Computed values

VCrIrPt (Pmmm) by r²SCAN => mean atomic volume 13.9 Å3/atom
NdPdSn (P-62m) by r²SCAN => mean atomic volume 23.1 Å3/atom
CsSrFe2Br8 (P-1) by r2SCAN+U+rVV10 => mean atomic volume 36.5 Å3/atom
SrRhIrO₆ (P312) by r²SCAN => mean atomic volume 13.9 Å3/atom
VRhPt (Cmcm) by r²SCAN => mean atomic volume 13.9 Å3/atom
K₂AgTaSe₄ (Fddd) by r2SCAN+rVV10 => mean atomic volume 29.8 Å3/atom
Sc₄AuGeC (Cmcm) by r²SCAN => mean atomic volume 19.2 Å3/atom
Ca₅Pd₂Ag₂ (Cmce) by r²SCAN => mean atomic volume 26.3 Å3/atom
Ti₃Ni₂Pt₂As₄ (Pm) by r²SCAN => mean atomic volume 15.6 Å3/atom
NaLiO2 (P63/mmc) by r²SCAN => mean atomic volume 10.0 Å3/atom
Zr₂VAlN (P4/mmm) by r²SCAN => mean atomic volume 15.8 Å3/atom
HfNbV (Imma) by r²SCAN => mean atomic volume 18.3 Å3/atom
vanadium(V) fluoride (P2₁) by r2SCAN+rVV10 => mean atomic volume 12.8 Å3/atom [measured: VF5 (Pnma): volume 14.16 Å³/atom (diffraction)]
C24H26Cd2N4O10 (P-1) by r2SCAN+rVV10 => mean atomic volume 9.4 Å3/atom
Na₃MnSc₂Se₆ (C2/m) by r²SCAN => mean atomic volume 22.5 Å3/atom
NbPtGa2 (P4/mmm) by r²SCAN => mean atomic volume 15.6 Å3/atom
Zr₄Pd₂N (Fd-3m) by r²SCAN => mean atomic volume 17.4 Å3/atom
CaCuIn6 (P4/mmm) by r²SCAN => mean atomic volume 25.1 Å3/atom
Sc₃Ru₂ (P4/mmm) by r²SCAN => mean atomic volume 18.1 Å3/atom
CsLuP₂S₆ (P-1) by r2SCAN+rVV10 => mean atomic volume 26.5 Å3/atom
Pd3Au2Al (Cmmm) by r²SCAN => mean atomic volume 15.5 Å3/atom
Na₂RuH₆ (Cmcm) by r²SCAN => mean atomic volume 8.7 Å3/atom
Fr2VI5 (Fmm2) by r2SCAN+U+rVV10 => mean atomic volume 48.3 Å3/atom
Sc2Pd5Ge (Pbam) by r²SCAN => mean atomic volume 15.9 Å3/atom
ZrMnFeSi₂ (I-4m2) by r²SCAN => mean atomic volume 14.4 Å3/atom
Cs₂HgO₂ (I4/mmm) by r2SCAN+rVV10 => mean atomic volume 27.4 Å3/atom [measured: volume 27.46 Å³/atom (diffraction)]
K₅AmTaP₄ (Cc) by r2SCAN+rVV10 => mean atomic volume 29.9 Å3/atom
Ba₂MnPt₄Sb₃ (P-4m2) by r²SCAN => mean atomic volume 23.6 Å3/atom
BaSrCuGeSi₂ (Fmmm) by r²SCAN => mean atomic volume 24.5 Å3/atom
Ag4ZnAl2 (R-3m) by r²SCAN => mean atomic volume 17.1 Å3/atom
Ba₃CuSi₂ (Pnma) by r²SCAN => mean atomic volume 32.7 Å3/atom
Cu₈Zn₂Si (C2/m) by r²SCAN => mean atomic volume 11.8 Å3/atom